First-principles data

Task: estimate the SevenNet-0 (machine-learned potential) result for rhombohedral gold indium oxide AuInO$_{2}$ (R$\bar{3}$m).
Answer: volume 15.4 Å³ per atom

Q: What does HSE06 give for tetragonal thallium manganese tin telluride Tl$_{2}$MnSnTe$_{4}$ (I$\bar{4}$2m) (remark: not the ground state)?
A: The volume is 33.4 Å³ per atom.
In experiments on it, the volume is 31.72 Å³/atom (175 K, diffraction).

Task: estimate the rev-vdW-DF2 result for TiNbS4 (P2/m).
Answer: volume 18.8 Å³ per atom

Q: What does r2SCAN+D3(BJ) give for monoclinic AsP$_{5}$Te$_{6}$ (Cm)?
A: The volume is 24.3 Å³ per atom.

Task: estimate the SevenNet-0 (machine-learned potential) result for monoclinic hafnium platinum germanide Hf$_{2}$PtGe$_{2}$ (C2/m).
Answer: volume 18.1 Å³ per atom

Task: estimate the r2SCAN result for orthorhombic nickel ruthenium silicide NiRu$_{2}$Si$_{2}$ (Pmma).
Answer: volume 13.6 Å³ per atom

Q: What does PBEsol give for trigonal copper gallium germanide CuGaGe$_{3}$ (P3$_{1}$21)?
A: The volume is 17.2 Å³ per atom.

Task: estimate the PBEsol result for orthorhombic MnCuZn$_{2}$ intermetallic (Pmmm).
Answer: volume 12.5 Å³ per atom

Task: estimate the MACE-MPA-0 (machine-learned potential) result for orthorhombic tin dioxide (Pnma).
Answer: volume 12.2 Å³ per atom
When SnO2 (P42/mnm) is measured, the volume is 11.92 Å³/atom (diffraction).

Q: What does MACE-MPA-0 (machine-learned potential) give for HfZrTaWSi2 (Pmn21)?
A: The volume is 17.2 Å³ per atom.

Q: What does HSE06 give for Hf2TiPt2NiAl3 (Amm2)?
A: The volume is 16.3 Å³ per atom.

Q: What does PET-OMat-S (machine-learned potential) give for tetragonal Co$_{2}$NiGa$_{3}$ intermetallic (P4/mmm)?
A: The volume is 12.1 Å³ per atom.